Simulation summary

At the r²SCAN level, InCaI3 (Cmcm) shows a mean high-frequency relative permittivity of 4.581 and a direction-averaged n(0) of 2.140. At the GGA-PBEsol level, BeMgSi2P4 (I-4) (remark: doubtful) shows a mean high-frequency relative permittivity of 9.523 and a direction-averaged n(0) of 3.086. At the GGA-PBEsol level, IrLiSe2 (R-3m) (remark: doubtful) shows a mean high-frequency relative permittivity of 14.17 and a direction-averaged n(0) of 3.764. At the GGA-PBEsol level, Al4AsSb3 (P-4m2) (remark: doubtful) shows a mean high-frequency relative permittivity of 11.83, a κl,avg (300 K) of 26.94 W m⁻¹ K⁻¹, a lattice thermal conductivity κ⊥ (normal to c) at 300 K of 28.81 W m⁻¹ K⁻¹, a c-axis κ_lat at 300 K of 23.20 W m⁻¹ K⁻¹, a Tr(κL)/3 at 300 K with zero isotopic mass variance of 27.38 W m⁻¹ K⁻¹ and a direction-averaged n(0) of 3.440. According to r2SCAN+D3(BJ)-ATM, Ba3La4Se9 (R3) has a mean high-frequency relative permittivity of 5.306, a direction-averaged n(0) of 2.304 and a signed birefringence (nε − nω) of 0.084. At the r²SCAN level, Al2CdSe3Te (P1) shows a mean high-frequency relative permittivity of 5.917 and a direction-averaged n(0) of 2.432. At the r²SCAN level, ZnSn2PbS4 (Cm) shows a mean high-frequency relative permittivity of 8.886 and a direction-averaged n(0) of 2.981. At the GGA-PBEsol level, PbRbSbBr5Cl (P1) shows a mean high-frequency relative permittivity of 3.760 and a direction-averaged n(0) of 1.939. At the r²SCAN level, TaNaCs2Te3Se (Cm) shows a mean high-frequency relative permittivity of 4.472 and a direction-averaged n(0) of 2.115. According to r2SCAN+D3(BJ)-ATM, Be2Zn2SeS3 (Cm) has a mean high-frequency relative permittivity of 5.393 and a direction-averaged n(0) of 2.322. According to r²SCAN, Al2Na6AsP3 (Cm) has a mean high-frequency relative permittivity of 5.866 and a direction-averaged n(0) of 2.422. At the GAM level, NaGeCl3 (R3c) (remark: doubtful) shows a mean high-frequency relative permittivity of 2.836, a direction-averaged n(0) of 1.684 and a signed birefringence (nε − nω) of -0.021. At the EV93 level, Al3AsSb2 (P3m1) (remark: doubtful) shows a mean high-frequency relative permittivity of 10.29 and a direction-averaged n(0) of 3.208. According to r2SCAN+D3(BJ), SnRaLiNaSe4 (I-4) has a mean high-frequency relative permittivity of 5.041, a direction-averaged n(0) of 2.245 and a signed birefringence (nε − nω) of -0.012. At the GGA-PBEsol level, Pb3MgS4 (P3m1) shows a mean high-frequency relative permittivity of 7.066 and a direction-averaged n(0) of 2.658. At the r²SCAN level, Zn2BaCs2Se4 (C2/m) shows a mean high-frequency relative permittivity of 4.505 and a direction-averaged n(0) of 2.122. At the GGA-PBEsol level, Zn6STe5 (C222) (remark: doubtful) shows a mean high-frequency relative permittivity of 8.716, a κl,avg (300 K) of 8.924 W m⁻¹ K⁻¹, a Tr(κL)/3 at 300 K with zero isotopic mass variance of 9.199 W m⁻¹ K⁻¹ and a direction-averaged n(0) of 2.952. At the r2SCAN+D3(BJ)-ATM level, digallium triselenide (Ga2Se3) (I41md) shows a mean high-frequency relative permittivity of 5.471, a direction-averaged n(0) of 2.339 and a signed birefringence (nε − nω) of -0.069. In experiments on Ga2Se3 (F-43m), the refractive index is 2.7 (Wemple-DiDomenico fit to the index from reflectance below the gap). In experiments on Ga2Se3 (phase not stated), the electronic permittivity is 8.9. At the GGA-PBEsol level, MgCd2S2Te (Imm2) (remark: doubtful) shows a mean high-frequency relative permittivity of 6.319, a κl,avg (300 K) of 5.242 W m⁻¹ K⁻¹, a Tr(κL)/3 at 300 K with zero isotopic mass variance of 5.376 W m⁻¹ K⁻¹ and a direction-averaged n(0) of 2.514. According to r2SCAN+D3(BJ)-ATM, Rb3CsTeSe (I212121) has a mean high-frequency relative permittivity of 3.223 and a direction-averaged n(0) of 1.795. At the GGA-PBEsol level, Zn2Sr2O2SeTe (P3m1) (remark: doubtful) shows a mean high-frequency relative permittivity of 5.861, a κl,avg (300 K) of 3.762 W m⁻¹ K⁻¹, a lattice thermal conductivity κ⊥ (normal to c) at 300 K of 4.738 W m⁻¹ K⁻¹, a c-axis κ_lat at 300 K of 1.810 W m⁻¹ K⁻¹, a Tr(κL)/3 at 300 K with zero isotopic mass variance of 3.815 W m⁻¹ K⁻¹ and a direction-averaged n(0) of 2.421. At the DFT-LDA level, WK2O2F4 (C2/m) shows a mean high-frequency relative permittivity of 2.658 and a direction-averaged n(0) of 1.631. According to r²SCAN, Li2CsF3 (I4/mmm) has a mean high-frequency relative permittivity of 2.293, a direction-averaged n(0) of 1.514 and a signed birefringence (nε − nω) of 0.000. At the DFT-LDA level, Rb2LiScF6 (Fm-3m) (on the lattice of Rb2LiGaF6) shows a mean high-frequency relative permittivity of 2.413, a direction-averaged n(0) of 1.553 and a signed birefringence (nε − nω) of 0.000.